Computed values

BaSrF4 in P4/mmm; GGA-PBEsol; elastic constant C33 113.4 GPa; elastic constant C44 28.23 GPa; Poisson's ratio (Hill average) 0.309; longitudinal speed of sound in a polycrystal 4.747 km/s; transverse speed of sound in a polycrystal 2.498 km/s; elastic Debye temperature 319.9 K
Nb2NiSi2 in P4/mbm; HSE; elastic constant C33 293.0 GPa; elastic constant C44 160.7 GPa; Poisson's ratio (Hill average) 0.276; longitudinal speed of sound in a polycrystal 7.082 km/s; transverse speed of sound in a polycrystal 3.942 km/s; elastic Debye temperature 539.8 K
Ca2Pd3Ga in R-3m; GGA-PBEsol; elastic constant C33 176.6 GPa; elastic constant C44 23.78 GPa; Drude plasma energy (mean over directions) 4.431 eV; Drude plasma energy (in the basal plane) 3.693 eV; Drude plasma energy (along c) 5.623 eV; resistivity times mean free path, ρλ (mean over directions) 15.56 10⁻¹⁶ Ω m²
In4NAs2Bi in P3m1; GGA-PBEsol; elastic constant C33 100.7 GPa; elastic constant C44 9.62 GPa; Poisson's ratio (Hill average) 0.373; longitudinal speed of sound in a polycrystal 3.350 km/s; transverse speed of sound in a polycrystal 1.507 km/s; elastic Debye temperature 169.3 K
Y3AgAl5 in P-62m; GGA-PBEsol; elastic constant C33 138.7 GPa; elastic constant C44 80.54 GPa; Poisson's ratio (Hill average) 0.220; longitudinal speed of sound in a polycrystal 5.920 km/s; transverse speed of sound in a polycrystal 3.546 km/s; elastic Debye temperature 426.6 K
SrAu2ZnSn in I-4m2; GGA-PBEsol; elastic constant C33 101.1 GPa; elastic constant C44 24.54 GPa; Drude plasma energy (mean over directions) 5.434 eV; Drude plasma energy (in the basal plane) 5.724 eV; Drude plasma energy (along c) 4.802 eV; resistivity times mean free path, ρλ (mean over directions) 12.90 10⁻¹⁶ Ω m²
MgPt4AgSb in P4/mmm; GGA-PBEsol; elastic constant C33 217.9 GPa; elastic constant C44 66.79 GPa; Poisson's ratio (Hill average) 0.345; longitudinal speed of sound in a polycrystal 4.179 km/s; transverse speed of sound in a polycrystal 2.033 km/s; elastic Debye temperature 264.8 K
CaScCu2Si2 in P-3m1; HSE; elastic constant C33 92.55 GPa; elastic constant C44 42.34 GPa; Poisson's ratio (Hill average) 0.228; longitudinal speed of sound in a polycrystal 5.976 km/s; transverse speed of sound in a polycrystal 3.547 km/s; elastic Debye temperature 447.5 K
HfRuCuSi2 in I-4m2; GGA-PBEsol; elastic constant C33 298.0 GPa; elastic constant C44 71.74 GPa; Poisson's ratio (Hill average) 0.336; longitudinal speed of sound in a polycrystal 5.545 km/s; transverse speed of sound in a polycrystal 2.756 km/s; elastic Debye temperature 378.9 K
Al4NP2Bi in P-4m2; LDA; elastic constant C33 101.7 GPa; elastic constant C44 42.98 GPa; Poisson's ratio (Hill average) 0.328; longitudinal speed of sound in a polycrystal 5.554 km/s; transverse speed of sound in a polycrystal 2.808 km/s; elastic Debye temperature 351.5 K
V2ZnN in P63/mmc; GGA-PBEsol; elastic constant C33 299.7 GPa; elastic constant C44 112.4 GPa; Poisson's ratio (Hill average) 0.238; longitudinal speed of sound in a polycrystal 7.164 km/s; transverse speed of sound in a polycrystal 4.202 km/s; elastic Debye temperature 617.3 K
Sn2CGe in P3m1; GGA-PBEsol; elastic constant C33 159.7 GPa; elastic constant C44 32.25 GPa; Poisson's ratio (Hill average) 0.304; Vickers hardness (empirical estimate) 5.072 GPa; longitudinal speed of sound in a polycrystal 4.402 km/s; transverse speed of sound in a polycrystal 2.335 km/s
Y2Pt3NiAl2 in P3m1; GGA-PBEsol; elastic constant C33 172.4 GPa; elastic constant C44 53.29 GPa; Poisson's ratio (Hill average) 0.327; longitudinal speed of sound in a polycrystal 4.375 km/s; transverse speed of sound in a polycrystal 2.220 km/s; elastic Debye temperature 284.0 K
Zr2Ti3Ir in R-3m; HSE; elastic constant C33 238.9 GPa; elastic constant C44 51.73 GPa; Poisson's ratio (Hill average) 0.324; longitudinal speed of sound in a polycrystal 5.312 km/s; transverse speed of sound in a polycrystal 2.709 km/s; elastic Debye temperature 343.5 K
ScHfN in P-6m2; HSE; elastic constant C33 254.9 GPa; elastic constant C44 57.83 GPa; Poisson's ratio (Hill average) 0.231; longitudinal speed of sound in a polycrystal 5.522 km/s; transverse speed of sound in a polycrystal 3.266 km/s; elastic Debye temperature 432.4 K
ThCr2Si2-type BaRu2As2 in I4/mmm; GGA-PBEsol; elastic constant C33 89.38 GPa; elastic constant C44 37.02 GPa; Poisson's ratio (Hill average) 0.277; longitudinal speed of sound in a polycrystal 4.331 km/s; transverse speed of sound in a polycrystal 2.404 km/s; elastic Debye temperature 290.3 K [expt.: Debye temperature = 271 K (ThCr2Si2-type tetragonal, ceramic, calorimetric, low-temperature heat capacity)]